According to r2SCAN+D3(BJ), a (100) slab of Nb1 O4 Ti1 (space group Pmma) (slab thickness = 3.9 Å) (remark: doubtful: it includes the strain energy of another functional's geometry) has a surface energy per unit area of 0.55 J/m².
According to r2SCAN+D3(BJ)-ATM, Ga1 O4 Ta1 (space group I4$_1$md) has an atomic volume of 10.8 A^3/atom.
At the HSEsol level, neutral O$_{i}$ in Au14 Mg1 Mn1 (space group P4/mmm) (periodic cell with 32 atoms) (remark: doubtful) shows a net spin magnetisation per cell of 9.629 μ_B.
According to r2SCAN+SOC, Cu1 Rh1 Ti6 (space group I4/mmm) has a density of states N(E) averaged over approximately E$_F$ ± 0.2 eV of 0.918 states/eV per atom.
According to r2SCAN+SOC, a (10$\bar{1}$0) slab of In3 Ir2 Mg3 Pd1 (space group P$\bar{6}$2m) (slab thickness = 6.6 Å) has a vacuum work function of 4.17 eV.
According to hybrid DFT (HSE06), the (11-20) surface of Zr2GaC (space group R3m) (9.9 Å film) has a computed band gap of 0.00 eV.
At the r2SCAN+SOC level, Au substituting for Rh (next to 2 Al and 10 Rh) in Rh7Al (space group Fm-3m) (1 in 28) (remark: doubtful) shows a substitution energy of 0.56 eV.
At the r2SCAN+rVV10 level, Co1 Cr1 P2 (space group Pmc2$_1$) shows a total magnetic moment per atom of 0.29 μB per atom.
At the DFT (r2SCAN) level, a (10$\bar{1}$0) slab of Bi1 La3 Se2 (space group P$\bar{3}$m1) (slab thickness = 3.8 Å) shows a computed band gap of 0.00 eV.
According to r2SCAN+rVV10, neutral V$_{Se}$ (next to 3 Mo) in Mo3 Se2 Te6 Ti1 (space group P3m1) (vs. pure elements, 36 atoms/cell) has an E$_{form}$ of 3.36 eV.
At the DFT (r2SCAN) level, the (100) surface of RhSn4 (space group P4/nbm) (12.6 Å film) shows a density of states N(E) averaged over approximately E$_F$ ± 0.2 eV of 0.468 states/eV per atom.
At the SOGGA level, a (010) slab of Mn3 Na1 O6 (space group C2/m) (slab thickness = 12.6 Å) (remark: doubtful: it includes the strain energy of another functional's geometry) shows a surface energy per unit area of 1.26 J/m².
According to DFT (r2SCAN), BaInAuGe2 (space group I4mm) has an a-axis length of 4.787 Å and a lattice parameter c of 10.76 Å.
At the DFT (PBEsol) level, the (11-20) surface of FeIr2Pd (space group R3m) (6.7 Å film) shows a density of states N(E) averaged over approximately E$_F$ ± 0.2 eV of 1.208 states/eV per atom, a spin polarization near the Fermi level of 12.51 % and a maximum atom-resolved spin moment of 2.891 μ_B.
According to DFT (PBEsol), Cu1 O6 Y3 (space group P$\bar{1}$) has a lowest zone-center optical phonon frequency (negative if imaginary) of 92.23 cm⁻¹.
According to hybrid DFT (HSE06), O5 Sr1 V2 (space group P2$_1$/m) (remark: doubtful) has a computed largest gap near E$_F$ of 3.308 eV.
At the r2SCAN+rVV10 level, a (110) slab of Co1 Cu1 In1 Nb1 (space group F$\bar{4}$3m) (slab thickness = 6.5 Å) shows a computed band gap of 0.00 eV.
At the DFT (PBEsol) level, Cu$_{V}$ in alpha-V$_2$O$_5$ (space group Pmmn) (1/8 substitution) (remark: doubtful) shows a computed largest gap near E$_F$ of 0.608 eV. As measured, V2O5 (Pmmn) has a band gap of 2.17 eV (n-type, bulk oxide).
At the DD-r2SCANH level, Sb$_{Se}$ (next to 1 La, 3 Na and 2 Y) in La1 Na2 Se4 Y1 (space group P2/m) (1/16 substitution) (remark: doubtful: the run may have ended in a false, metastable or unconverged electronic or spin state) shows a computed largest gap near E$_F$ of 1.233 eV and a computed HOMO-LUMO gap of 0.000 eV.
According to SevenNet-l3i5 (machine-learned potential), Ag1 P1 S4 Zn1 (space group I$\bar{4}$) has an atomic volume of 22.9 A^3/atom. Experimentally, Ag1 P1 S4 Zn1 (Pna21) has a volume of 20.59 Å³/atom (diffraction).
At the DFT (PBEsol) level, In2SnMoO8 (space group Cmmm) shows a directionally averaged hole effective mass (harmonic mean) of 1.807 m0, a polycrystalline shear modulus in the Voigt-Reuss-Hill approximation of 70.67 GPa, a VRH Young's modulus of 186.9 GPa, an isotropic Poisson ratio (VRH) of 0.322 and a polycrystalline longitudinal sound velocity of 6.484 km/s.
At the DFT (PBEsol) level, neutral In$_{Pt}$ (site 3 of 3) in In2 P1 Pt8 (space group P4/mmm) (periodic cell with 33 atoms) shows a density of states N(E) averaged over approximately E$_F$ ± 0.4 eV of 0.311 states/eV per atom.
At the HISS level, a (001) slab of Ge1 Pt4 Y1 (thickness t ≈ 14 Å (ordered-cell indices), Sc substitution at the outermost Y sites) shows a density of states N(E) averaged over approximately E$_F$ ± 0.2 eV of 0.294 states/eV per atom.
According to vdW-DF3-opt2, a (110) slab of Br1 Cl1 Pb1 (space group Pnma) (slab thickness = 7.8 Å) (remark: doubtful: it includes the strain energy of another functional's geometry) has a surface energy per unit area of 0.31 J/m².
At the DFT (PBEsol) level, Pt2 Te3 (space group C2/m) shows a density of states N(E) averaged over approximately E$_F$ ± 0.4 eV of 0.337 states/eV per atom.
At the PET-MAD-S 1.6 (machine-learned potential) level, the (100) surface of HgZn2Te3 (space group I-4m2) (4.4 Å film) shows a surface energy per unit area of 0.24 J/m².
At the SG4 level, Au3 Cu5 Sn8 (space group P$\bar{3}$m1) shows a density of states N(E) averaged over approximately E$_F$ ± 0.4 eV of 0.346 states/eV per atom.
At the DFT (r2SCAN) level, the (110) surface of Pt3Zn2 (space group P4/mmm) (7.9 Å film) shows a vacuum work function of 4.99 eV.
According to r2SCAN+D3(BJ), neutral V$_{Na}$ (site 2 of 2) in Na1 O1 (space group P6$_3$/mmc) (periodic cell with 32 atoms) has a net spin magnetisation per cell of 1 μ_B and a maximum atom-resolved spin moment of 0.131 μ_B.
According to MS0, Al3 Ge2 Mn1 Y3 (space group P$\bar{6}$2m) (remark: not the ground state) has a density of states N(E) averaged over approximately E$_F$ ± 0.2 eV of 0.446 states/eV per atom, a spin polarization near the Fermi level of -23.72 % and a maximum atom-resolved spin moment of 2.762 μ_B.
According to DFT (PBEsol), Ag1 B1 Cd1 Hg1 Se4 (space group I$\bar{4}$) has a C$_{44}$ of 24.46 GPa, a Γ-point frequency of the computational cell's topmost phonon branch of 550.5 cm⁻¹, a ΔE$_{mix}$ vs. I$\bar{4}$ AgHg$_2$BSe$_4$ and I$\bar{4}$ AgCd$_2$BSe$_4$ of -2.181 meV per atom, an isotropic Poisson ratio (VRH) of 0.362, a polycrystalline longitudinal sound velocity of 3.676 km/s and a polycrystalline shear wave velocity of 1.707 km/s.
According to MS1, a (0001) slab of Co5 Ru2 (approx. thickness: 14 Å, orientation: {111} (parent cubic basis)) has a total magnetic moment per atom of 1.30 μB per atom.